Computed values

ordered Ga0.5Al0.5Bi (Fdd2) by MACE-MPA-0 (machine-learned potential) => average volume per atom 32.8 Å^3/atom
CrMo2W2C5 (Amm2), -3% (001) biaxial strain by PET-OMat-S (machine-learned potential) => average volume per atom 9.6 Å^3/atom
BiInTe (Pnma) by M06-2X (remark: doubtful) => calculated VBM–CBM gap 2.77 eV
Hf2MoSiC4 (P3m1), P3m1 order with 40% unlike pairs by PBEsol+DMFT => largest long-lived d-shell local moment in the paramagnetic state 0.205 μ_B, max. instantaneous d moment 1.732 μ_B, QP mass enhancement 1.132
CaAuP (P-6m2) by PET-OMat-S (machine-learned potential) => formation energy from the elements -0.89 eV atom⁻¹
WN2 (R-3m) by PET-OMat-S (machine-learned potential) => average volume per atom 10.1 Å^3/atom
Sr3As2 (Immm) by r2SCAN => directionally averaged hole effective mass (harmonic mean) 0.749 m₀, shear modulus (VRH average) 12.04 GPa, isotropic Young's modulus in the Voigt–Reuss–Hill (VRH) scheme 31.54 GPa, relative total energy (P-3m1 phase taken as zero) 80.56 meV atom⁻¹, Poisson's ratio from the Hill-averaged bulk and shear moduli 0.309
Bi2AlSe4 (R-3m), fixed InBi2Se4 cell by HISS => calculated VBM–CBM gap 0.00 eV
AlRuTi4C2 (P-6m2), fixed Zr4RuAlC2 cell by r2SCAN => density of states within about 0.2 eV of the Fermi energy 0.691 states/eV per atom
SnP2 (Pa-3) by PBEsol+SOC (remark: doubtful: it includes the strain energy of another functional's geometry) => formation energy from the elements -0.04 eV atom⁻¹
Sr2ScNbO6 (P4/mbm) by vdW-DF2 (remark: doubtful: it includes the strain energy of another functional's geometry) => formation energy from the elements -3.46 eV atom⁻¹
V5MnFe4 (P4/mmm) by rVV10 (remark: without LO-TO splitting) => top zone-centre optical mode 316 cm-1
AlIrCa2O6 (C2/m) by LDA+SOC => total magnetic moment per atom 0.00 μB/atom
C2HBr5 (Pnma), at 1.5 GPa by r2SCAN+D3(BJ) => me* 1.14 m₀
Cd3Dy (I4/mmm), +2.4% uniaxial strain along [110] by PBEsol => calculated VBM–CBM gap 0.00 eV
dicesium uranium hexachloride (Cs2UCl6) (P-3m1) by PBEsol => lattice constant a 7.423 Å, unit-cell parameter c 6.031 Å, density ρ 4.134 g/cm^3, mean nearest-neighbour (NN) spacing 2.840 Å [lab value: a = 7.504, c = 6.054 Å (diffraction), density = 4.04 g/cm³ (x-rays)]
AlCu3Ti (Cmcm) by PBEsol => frequency of the lowest Γ-point optical mode (negative values denote imaginary frequencies) 65.46 cm-1
Cr2Ta5 (C2/m), fixed Ta5Mo2 cell by MACE-MPA-0 (machine-learned potential) => incompressibility 161 GPa
Mn4BC (P4/mbm) by PET-OMat-S (machine-learned potential) => elastic stiffness c11 117.9 GPa, elastic stiffness c12 424.1 GPa, elastic stiffness c13 156.5 GPa, elastic stiffness c33 337.7 GPa, elastic stiffness c44 45.97 GPa
CuMg2 (Fm-3m), fixed Mg2Ni cell by PBEsol => incompressibility 64 GPa
Au3Zr (Pmmn) by r2SCAN => Debye temperature derived from elastic moduli 226.0 K
C14H14N4O6 (P-1), at 3 GPa by HSE06+D3(BJ) => calculated VBM–CBM gap 3.46 eV
AgV7 (I4/mmm) by OFR2 => average volume per atom 13.5 Å^3/atom
V2HfC2 (R-3m) by PBEsol => formation energy from the elements -0.62 eV atom⁻¹